{"formula": "trigonal In3PAs2", "sg": "P3m1", "case": "on the lattice of In3PSb2", "xc": "DFT (LDA)", "computed bandgap [eV]": 0.00, "expt.": "unstrained In3PAs2 (alloy, F-43m): band gap = 0.7 eV (0 K, transmission edge and photoluminescence)"}